Calculated properties

Q: What does DFT-PBEsol give for TaTiRu₂ in Pmma ((010) in-plane biaxial strain of +1.5%)?
A: The atomic volume is 15.3 Å³/atom.

Task: estimate the DFT (r2SCAN) result for HfCu₄Zn in F-43m.
Answer: atomic volume 13.4 Å³/atom

Q: What does PET-OMat-S (machine-learned potential) give for ZrCrSi₄C₆ in Pmm2?
A: The atomic volume is 11.5 Å³/atom.

Q: What does DFT (r2SCAN) give for Y₂O in P-3m1?
A: The atomic volume is 20.6 Å³/atom.

Task: estimate the DFT (LDA) result for CCl₃F₃Si in C2/m (under 3 GPa pressure).
Answer: atomic volume 16.1 Å³/atom
Measurements on CCl3F3Si (C2/m) at ambient pressure find a volume of 21.24 Å³/atom (diffraction).

Q: What does CHGNet 0.3.0+D3(BJ) (machine-learned potential) give for CTe₂ in P4₂/mnm?
A: The atomic volume is 33.9 Å³/atom.

Task: estimate the DFT (r2SCAN) result for Cu₄ZrSnSe₆ in Cm.
Answer: atomic volume 23.2 Å³/atom

Q: What does TM give for wurtzite ZnS in P63mc (started as wurtzite)?
A: The atomic volume is 19.4 Å³/atom.
Experimentally, it has a volume of 19.81 Å³/atom (diffraction).

Q: What does r2SCAN+D3(BJ)-ATM give for Hf₅Al₄ in P6₃/mcm?
A: The atomic volume is 18.9 Å³/atom.

Q: What does N12 give for MnRh₂Ga in Fm-3m (parallel spins)?
A: The atomic volume is 13.4 Å³/atom.

Q: What does DFT (r2SCAN) give for CaGe₄O₉ in C2?
A: The atomic volume is 12.2 Å³/atom.

Task: estimate the DFT-PBEsol result for CsScMnI₆ in P312 ((0001) in-plane biaxial strain of -1.5%).
Answer: atomic volume 44.4 Å³/atom

Q: What does DFT-PBEsol give for Cs₂NaZnF₆ in Fm-3m ((111) in-plane biaxial strain of +1%)?
A: The atomic volume is 16.6 Å³/atom.

Task: estimate the rev-vdW-DF2 result for MnN₂Se₂ in P-3m1.
Answer: atomic volume 20.6 Å³/atom

Task: estimate the SevenNet-l3i5+D3(BJ) (machine-learned potential) result for SiSe₂ in Ibam (+1.5% [100] uniaxial strain).
Answer: atomic volume 26.6 Å³/atom
As measured, unstrained SiSe2 (Ibam) has a volume of 28.25 Å³/atom (diffraction).

Task: estimate the r2SCAN+D3(BJ) result for C₄H₅F₂NO₂ in P2₁/c (under 3 GPa pressure).
Answer: atomic volume 7.8 Å³/atom
In experiments on C4H5F2NO2 (P21/c) at ambient pressure, the volume is 9.49 Å³/atom (293 K, diffraction).